Simulation summary

Q: What does HSE06+D3 give for rhombohedral ordered K₀.₅Li₀.₅BiO₃ [R3]?
A: The calculated band gap is 1.11 eV.

Q: What does r2SCAN give for orthorhombic B2 Os2 Y1 [Fddd]?
A: The mean atomic volume is 14.6 Å3/atom.

Task: estimate the PBEsol result for Si: silicon with 1 F, 1 Sb and 1 Si added, structure 034a7c.
Answer: E − E_start 0.06 eV

Q: What does r2SCAN+D4 give for trigonal Al1 I1 Sb1 Zn1 [P3̄m1]?
A: The mass density is 4.48 g/cm³ and the decomposition energy (negative if stable) is 115 meV per atom.

Q: What does r2SCAN give for the (110) surface of LiGaSi2N4 [I-42m]?
A: The ionisation energy is 6.53 eV.

Q: What does DD-r2SCANH with spin-orbit coupling give for cubic F6 Rb2 Se1 [Fm3̄m]?
A: The excess of the smallest direct bandgap over the fundamental bandgap at the DD-r2SCANH level is 0.12 eV.

Q: What does PBEsol give for MoS2: monolayer MoS2 with 3 H added and 1 S removed, structure 5e11c7?
A: The E − E_start is 0.43 eV.

Task: estimate the r2SCAN (Freysoldt) result for Sn-doped Al₂₈Ga₂₀N₄₈.
Answer: (+/−) level depth -0.0231 eV and vertical ionization energy of the defect 1.24 eV

Q: What does PBEsol give for rhombohedral sodium gallate (NaGaO₂) [R3̄m]?
A: The mass density is 5.03 g/cm³.
In experiments on NaGaO2 (β-NaFeO2 type, Pna21), the density is 3.91 g/cm³.

Task: estimate the r2SCAN result for rhombohedral lead hafnate (PbHfO₃) [R3c].
Answer: mean atomic volume 14.2 Å3/atom
In the lab, PbHfO3 (Pbam) shows a volume of 14.10 Å³/atom (100 K, diffraction).

Q: What does r2SCAN give for tetragonal Pt3 Si1 (110) [I4/mcm]?
A: The work function Φ is 5.18 eV.

Task: estimate the HSE06 result for InSnO2(BO3) [Cmc21].
Answer: calculated smallest valence-to-conduction band separation at the same k-point 3.57 eV

Q: What does PBE phonon scattering with HSE06-matched bands in an energy-diffusion equation give for a 1.5 µm GeSi film with a doping density of 1 × 10^15 cm^-3?
A: The electron drift velocity at breakdown is 0.795 10⁷ cm/s.

Task: estimate the r2SCAN result for C: diamond with 4 H added, in charge state −1, structure dd8465.
Answer: E − E_start -1.77 eV

Q: What does PBE give for L12 NbZn₃?
A: The mass density is 7.86 g/cm³, the decomposition energy (negative if stable) is -39 meV per atom, the cohesive energy per atom is 2.74 eV/atom and the total DOS at the Fermi energy is 0.35 per eV per atom.

Task: estimate the r2SCAN result for monoclinic ordered Rb₀.₅K₀.₅BiO₃ [C2].
Answer: mass density 5.80 g/cm³, decomposition energy (negative if stable) 62 meV per atom and cohesive energy per atom 3.54 eV/atom